Calculated properties

Calculations on trigonal C2Ge2Mo3Ti [P3m1] with HSE03 yield a cell volume per atom of 13.1 Å³/atom. Calculations on rhombohedral Al2CO [R-3m] with r²SCAN yield a cell volume per atom of 9.9 Å³/atom. Calculations on rhombohedral LaNSSr [R3m] with r²SCAN yield a calculated band gap Eg of 2.00 eV. With PBEsol, we obtain for rhombohedral Ag4Ru [R-3m] (on the lattice of RuPt4) a lowest optical phonon frequency at Γ (imaginary shown as negative) of 59.54 cm⁻¹. Calculations on orthorhombic CGe2Si [Pmm2] with r²SCAN+D3(BJ)-ATM yield a N(E) within ~0.2 eV of EF of 0.202 states/eV per atom and a mean Fermi velocity ⟨vF⟩ of 9.597 10⁵ m/s. Calculations on Ti3Pd [Cmcm] with HSE06 yield a calculated band gap Eg of 0.00 eV. With LDA, we obtain for monoclinic CdMgSeTe2Zn [C2] an enthalpy of formation of -0.59 eV per atom. With HSE06, we obtain for tetragonal Ag3Cu [I4/mmm] an enthalpy of formation of 0.06 eV per atom. Calculations on rhombohedral HgPb3S3Se [R3m] with r²SCAN yield a lowest optical phonon frequency at Γ (imaginary shown as negative) of 15.47 cm⁻¹. Calculations on cubic IrV [Pm-3m] with PBEsol (remark: without LO-TO splitting) yield a highest phonon wavenumber at q = 0 (without LO–TO splitting) of 179 cm⁻¹. With HISS, we obtain for NaBHfO4 [I-4] an incompressibility of 59 GPa. Calculations on rhombohedral Lu2SbTe [R3m] with vdW-DF-cx yield an enthalpy of formation of -1.07 eV per atom. With r²SCAN, we obtain for Cu2SiSe3 [Imm2] (at 2 GPa) a lowest optical phonon frequency at Γ (imaginary shown as negative) of 50.56 cm⁻¹. Calculations on hexagonal diamond Si [P6_3/mmc] (-0.75% biaxial strain in the (0001) plane) with EDIP (force field) yield a cell volume per atom of 19.8 Å³/atom. When unstrained Si (Fd-3m) is measured, the volume is 20.02 Å³/atom (diffraction). Calculations on TaAl4 [I4/m] with LDA yield a N(E) within ~0.2 eV of EF of 0.553 states/eV per atom. Calculations on Sr2Li2HfSe5 [C2/m] with r²SCAN yield a transverse elastic wave velocity in the polycrystal of 2.215 km s⁻¹ and a Debye temperature from elastic constants of 252.1 K. Calculations on W6AlGa2C3 [Cm] with SevenNet-0 (machine-learned potential) yield an enthalpy of formation of -0.07 eV per atom. With rigid-ion Morse (force field), we obtain for rhombohedral CoNiO2 [R-3m] (+1.2% biaxial strain in the (0001) plane) a lowest optical phonon frequency at Γ (imaginary shown as negative) of -156.1 cm⁻¹. Calculations on rhombohedral I6LaRbTl2 [R3] with PBEsol yield an enthalpy of formation of -1.31 eV per atom. With r²SCAN, we obtain for Ta3As5 [Cmcm] an enthalpy of formation of -0.18 eV per atom. With PBEsol, we obtain for tetragonal GeMgN2 [I-42d] a CBM effective mass of 0.23 m0. Calculations on orthorhombic Ba3O7Sn2 [Cmmm] with HSE06 yield a calculated direct band gap of 3.578 eV. With HSE06+D3, we obtain for N [P63/mmc] (at 1 GPa) (remark: doubtful: two programs disagree under rVV10) a c-axis length of 7.152 Å, a shortest N–neighbor distance in the first coordination shell of 1.102 Å, a longest N–X distance (X = first-shell neighbor) of 1.102 Å and a (V − V0)/V0 of -14.32 %. As measured, N (hexagonal, P63/mmc) at ambient pressure has a = 4.04, c = 6.6 Å. Calculations on ZnTe [F-43m] with PET-OMAD-S (machine-learned potential) yield an enthalpy of formation of -0.40 eV per atom. Experiment gives it a formation enthalpy of -120 kJ/mol (zincblende (B3), 298 K). With HISS, we obtain for Zr3Pt2PdZn3 [P-62m] a calculated band gap Eg of 0.00 eV. With PET-MAD-S 1.6 (machine-learned potential), we obtain for tetragonal AlCMo [P4/nmm] a shear modulus (VRH average) of 62.43 GPa, an isotropic Young's modulus in the Voigt–Reuss–Hill (VRH) scheme of 168.6 GPa, an elastic stiffness coefficient c11 of 325.9 GPa, an elastic stiffness coefficient c12 of 179.0 GPa, an elastic stiffness coefficient c13 of 121.3 GPa and an elastic stiffness coefficient c33 of 236.9 GPa. With HSE03, we obtain for cubic spinel CdIn2O4 (+2% biaxial strain in the (110) plane, other dimensions held) a calculated direct band gap of 2.158 eV. With PBEsol, we obtain for monoclinic CrNa2Se4Ti [P2/m] (remark: without LO-TO splitting) a highest phonon wavenumber at q = 0 (without LO–TO splitting) of 279 cm⁻¹. With PBEsol, we obtain for TiMo2Cr [P4/mmm] a Debye temperature from elastic constants of 425.5 K. Calculations on rhombohedral AlCuMo3Nb3 [R3] with HSE06 yield a calculated band gap Eg of 0.00 eV. With PBEsol, we obtain for tetragonal HfIr2Si2 [I4/mmm] a N(E) within ~0.2 eV of EF of 0.315 states/eV per atom, a shear modulus (VRH average) of 104.6 GPa, an isotropic Young's modulus in the Voigt–Reuss–Hill (VRH) scheme of 272.9 GPa, an elastic stiffness coefficient c11 of 368.9 GPa, an elastic stiffness coefficient c12 of 172.7 GPa and an elastic stiffness coefficient c13 of 149.5 GPa. Calculations on tetragonal Al2Co5In [I4/mmm] with PBEsol yield an enthalpy of formation of -0.13 eV per atom.